DFT results

Q: What does DFT (PBEsol) give for MgZnO2 (P-4m2, tetragonal) ((001) plane strained biaxially by -2%)?
A: The lowest ω_opt(Γ) (< 0 if imaginary) is 102.3 1/cm, the mean phonon thermal conductivity κph at a temperature of 300 K is 32.51 W/(m K), the basal-plane (⊥ c) lattice thermal conductivity at room temperature is 37.53 W/(m K), the lattice thermal conductivity parallel to c (300 K) is 22.48 W/(m K) and the κl,avg (300 K, no isotope scattering) is 34.79 W/(m K).

Task: estimate the HSE06 hybrid DFT result for Sr2PtPd3 (R-3m) (-0.8% biaxial strain in the (10-10) plane).
Answer: computed band gap Eg 0.0 eV

Q: What does rMS-RPBEl give for RuPt3Ni2 (P3m1, trigonal)?
A: The mean atomic volume is 14 Å³/atom.

Task: estimate the DFT (PBEsol) result for IrRh3 (P-6m2, hexagonal).
Answer: mean atomic volume 14 Å³/atom

Task: estimate the PBEsol+DMFT result for CaIrCoSi2 (I-4m2, tetragonal).
Answer: maximum PM-phase persistent d-shell moment 0.059 Bohr magnetons, highest instantaneous on-site magnetic moment of the d electrons 1.355 Bohr magnetons and ratio of the quasiparticle effective mass to the band mass 1.122

Q: What does v2-sregTM give for Ga3P2As (I-4m2, tetragonal) ((001) plane strained biaxially by -2%)?
A: The computed minimum direct band gap is 1.720 eV.

Q: What does PET-MAD-S 1.6 (machine-learned potential) give for AgIn5S8 (P-42m, tetragonal)?
A: The incompressibility is 32 GPa.

Task: estimate the HSE06 hybrid DFT result for Ga2Al3P3N2 (R3m, rhombohedral).
Answer: mean atomic volume 16 Å³/atom

Task: estimate the DFT-LDA result for TaMoSe2Te2 (P3m1, trigonal) ((0001) plane strained biaxially by +1.6%).
Answer: density of states within about 0.2 eV of the Fermi energy 0.517 states/eV per atom

Task: estimate the rVV10 result for Sn3PtS6Se2 (P3m1) (-2.4% uniaxial strain along [11-20]).
Answer: lowest ω_opt(Γ) (< 0 if imaginary) 15.64 1/cm

Q: What does r2SCAN meta-GGA give for Nb2PtAl3 (P3m1)?
A: The density of states within about 0.2 eV of the Fermi energy is 0.683 states/eV per atom.

Task: estimate the DFT (PBEsol) result for L21 MnIr2Ga.
Answer: lowest ω_opt(Γ) (< 0 if imaginary) 143.4 1/cm

Q: What does HSE06 hybrid DFT give for ZnIr2S4 (Fd-3m, cubic)?
A: The computed minimum direct band gap is 2.164 eV.

Q: What does PET-OMat-S (machine-learned potential) give for FeGa2Te4 (P-42m, tetragonal) (remark: not the ground state)?
A: The lowest ω_opt(Γ) (< 0 if imaginary) is 51.53 1/cm.

Q: What does r2SCAN+D3(BJ)-ATM give for zinc-blende beryllium monosulfide ((110) plane strained biaxially by -1%)?
A: The elastic strain energy is 2.088 meV per atom and the average in-plane stress (tensile positive) is -2.375 GPa.

Task: estimate the PBEsol+D3(BJ) result for MgCdZn2Te3S (Cm, monoclinic) (remark: doubtful: it includes the strain energy of another functional's geometry).
Answer: heat of formation -0.5 eV per atom

Q: What does r2SCAN meta-GGA give for ScHf3Zr2 (P-62m, hexagonal)?
A: The lattice parameter a is 5.592 angstrom, the c is 5.078 angstrom, the density ρ is 9.211 g/cc and the average nearest-neighbour interatomic distance is 3.147 angstrom.

Task: estimate the HSE06 hybrid DFT result for NaRb2TlCl6 (R-3, rhombohedral).
Answer: computed minimum direct band gap 3.328 eV

Task: estimate the r2SCAN+rVV10 result for hcp elemental iron ((11-20) plane strained biaxially by -0.75%).
Answer: density of states within about 0.2 eV of the Fermi energy 1.135 states/eV per atom, average band velocity magnitude at EF 3.883 10⁵ m/s, elastic strain energy 2.339 meV per atom and average in-plane stress (tensile positive) -5.196 GPa

Task: estimate the r2SCAN meta-GGA result for Sr2NF (strontium nitride fluoride) (Fd-3m, cubic) (remark: doubtful).
Answer: harmonic average of the effective mass of holes over crystal directions 5.522 m0

Q: What does rVV10 give for As2OSe2 (C2/m, monoclinic) (remark: doubtful)?
A: The average electron effective mass is 0.27 m0.

Q: What does DFT (PBEsol) give for La2O3 (lanthanum sesquioxide) (P-3m1, trigonal) (P = 8 GPa) (remark: without LO-TO splitting)?
A: The top zone-centre optical mode is 460 1/cm.
As measured, La2O3 (P-3m1) at ambient pressure has a highest zone-centre phonon of 408 cm⁻¹ (single crystal, Raman spectroscopy).

Q: What does r2SCAN meta-GGA give for TaWV2S8 (Pmm2, orthorhombic) ((010) plane strained biaxially by +2.4%, remaining dimensions unchanged)?
A: The density of states within about 0.4 eV of the Fermi energy is 0.279 states/eV per atom, the spin polarisation of the electronic states near the Fermi level is -28.18 % and the maximum site-projected spin moment is 1.336 Bohr magnetons.

Q: What does r2SCAN meta-GGA give for Ti3Os (Immm, orthorhombic)?
A: The heat of formation is -0.5 eV per atom.

Q: What does r2SCAN meta-GGA give for K2CdSiTe4 (I-42m)?
A: The low-frequency dielectric constant is 10.

Task: estimate the DFT (PBEsol) result for MnCoPtNi (Pmmm) (+1.5% biaxial strain in the (001) plane) (remark: without LO-TO splitting).
Answer: top zone-centre optical mode 259 1/cm

Q: What does HISS give for Rb2GeCl2Br4 (C2/m, monoclinic)?
A: The computed band gap Eg is 2.4 eV.

Q: What does r2SCAN meta-GGA give for Ag2Cu3Zn (P4/mmm) (remark: without LO-TO splitting)?
A: The top zone-centre optical mode is 214 1/cm.

Q: What does r2SCAN meta-GGA give for LiLaAg2P2 (P-3m1, trigonal)?
A: The heat of formation is -0.8 eV per atom.

Task: estimate the HSE06 hybrid DFT result for Pb2MgSe2Te (Immm, orthorhombic).
Answer: mean atomic volume 28 Å³/atom

Q: What does HSE06 hybrid DFT give for B1 aluminium nitride (under uniaxial strain of +0.8% in the [111] direction)?
A: The computed minimum direct band gap is 7.153 eV.
When AlN (F-43m) is measured, the smallest direct gap is 5.93 eV (film, spectroscopic ellipsometry).

Q: What does rVV10 give for GeSb2Te4 (R3m) (remark: without LO-TO splitting)?
A: The top zone-centre optical mode is 171 1/cm.
Measurements on GeSb2Te4 (alloy, R-3m) find a highest zone-centre phonon of 172.5 cm⁻¹ (film, Raman scattering at 633 nm).